Crystal	Space group	Case	Theory	Remark	Result	experiment
ordered In₀.₅Ga₀.₅Sb	P3m1	at 0.5 gigapascals	LDA	-	cell volume per atom 31 Å³/atom	-
MgSnO2	P21/m	-1% uniaxial strain along [010]	revPBE+D3(BJ)	-	cell volume per atom 15 Å³/atom	-
MgSrTe₂	P4/mmm	-	r²SCAN	-	calculated E_g (direct) 0.990 eV	-
Sb2POI	P4/nmm	-	RPBE	doubtful	density of states within about 0.2 eV of the Fermi energy 0.076 states/eV per atom	-
HfAl₂PbO₆	P4/mmm	using the BaAl₂HfO₆ cell parameters	rev-vdW-DF2	-	harmonic average of the effective mass of holes over crystal directions 2.184 m0	-
K₂Ge₂Se₅	P2₁/m	under +6.75% shear between [001] and [010]	PBE0	doubtful: the k-points may have missed a band edge, or a crossing of bands	calculated bandgap energy 3.5 eV	-
GaIn₂PSb₂	I4̄m2	+2% [001] uniaxial strain	revTPSS	-	E(ε) − E(0) 1.649 meV per atom; σ_uniaxial (tensile > 0) 1.009 GPa	-
Co₃RuSi₈	C2/m	-	r2SCAN+rVV10	-	formation enthalpy -0.4 eV/atom	-
GaScMgO₄	Imma	-	GGA-PBEsol	-	cell volume per atom 11 Å³/atom	-
HfSnO₃	I4/m	-	SevenNet-0 (machine-learned potential)	-	formation enthalpy -2.6 eV/atom	-
BiSbTe₃	Cm	-	PBE+D3(BJ)	-	cell volume per atom 33 Å³/atom	-
Al₄Ni₃Pd	P4/mmm	-	rVV10	-	formation enthalpy -0.7 eV/atom	-
Ni₃PtCo₂Fe₆	Pm	-	SevenNet-0 (machine-learned potential)	-	lowest Γ-point phonon frequency excluding acoustic modes (imaginary reported as negative) 93.98 cm⁻¹	-
ordered In₀.₂₅Ga₀.₇₅S	P3m1	-	PBE+D3(BJ)	-	crystal density 4.161 g/cm³; average nearest-neighbor distance 2.393 Å; lattice constant a 3.658 Å; c lattice constant 15.58 Å; mean S-site bond distance (CN = 3) 2.393 Å	-
MnCoAgSn	F-43m	-0.8% uniaxial strain along [111]	WC	-	density of states within about 0.2 eV of the Fermi energy 0.797 states/eV per atom; ⟨v_F⟩ 3.716 10⁵ m/s; DOS spin polarization near E_F -37.66 %; largest local magnetic moment (spin contribution) 3.395 μB	-
ZrSiN₂O	Cc	-	HSE06@PBE	-	calculated bandgap energy 4.9 eV	-
In3P2Sb	Imm2	+4.5% shear strain between [010] and [100]	PET-OMat-S (machine-learned potential)	-	E(ε) − E(0) 3.284 meV per atom; τ 0.789 GPa	-
MnFe₃Li₃O₈	R3̄m	-	PBE+U	-	formation enthalpy -1.9 eV/atom	-
WNb₂TaC₄	R3m	-	PET-OMAD-S (machine-learned potential)	without LO-TO splitting	ω_max(Γ) 696 cm⁻¹	-
SrCdO2	R-3m	on the lattice of SrCaO2	LDA	-	calculated bandgap energy 1.7 eV	-
GeHf₃O₈	C2	under +2.25% shear between [001] and [010]	PET-OMat-S (machine-learned potential)	-	E(ε) − E(0) 0.836 meV per atom; τ 0.448 GPa	-
TiHfSr₂O₆	I4/m	(001)-plane biaxial strain: +1.5%	GGA-PBE	-	E(ε) − E(0) 4.782 meV per atom; mean biaxial stress (tension positive) 4.139 GPa	-
PbSi3Ge4	Amm2	+6.75% shear strain between [001] and [010]	GGA-PBE	-	average nearest-neighbor distance 2.449 Å; minimum distance from Si to its nearest neighbors 2.377 Å; longest Si bond length in the first coordination shell 2.602 Å	-
CdMgSSe	P3m1	using the MgZnSSe cell parameters	GGA-PBE	without LO-TO splitting	ω_max(Γ) 372 cm⁻¹	-
iron(II) sulfate	Cmcm	-	GGA-PBEsol	-	cell volume per atom 11 Å³/atom	FeSO4 (Pnma): volume 11.81 Å³/atom (293 K, diffraction)
Sn3SiO8	Pmmm	+1% biaxial strain in the (010) plane	AM05	-	electron effective mass 0.16 m0	-
tin monoselenide	-	two-dimensional crystal	HSE	-	electron affinity χ 3.2 eV	-
LuY₂LaO₆	Cm	under biaxial strain of +1.5% in the (100) plane, other dimensions fixed	GGA-PBE	-	electron effective mass 1.28 m0	-
Zn₂SnCuO₄	C2/m	(001)-plane biaxial strain: -1.5%	GGA-PBE	-	density of states within about 0.2 eV of the Fermi energy 0.217 states/eV per atom; E(ε) − E(0) 2.761 meV per atom; mean biaxial stress (tension positive) -2.019 GPa	-
ordered Si₀.₅Ge₀.₅	P2₁/m	(001)-plane biaxial strain: -2.4%	GFN1-xTB (tight binding)	without LO-TO splitting	ω_max(Γ) 464 cm⁻¹	Si0.5Ge0.5 (diamond-type random alloy, Fd-3m): highest zone-centre phonon 490 cm⁻¹ (film, 300 K, Raman scattering)
GeHf₅N₈	I4̄	(001)-plane biaxial strain: -0.75%	PET-OMat-S (machine-learned potential)	-	cell volume per atom 15 Å³/atom	-
ordered Sn₀.₁₂₅Si₀.₈₇₅	Amm2	(001)-plane biaxial strain: +1%	PBEsol0	-	calculated E_g (direct) 1.589 eV	-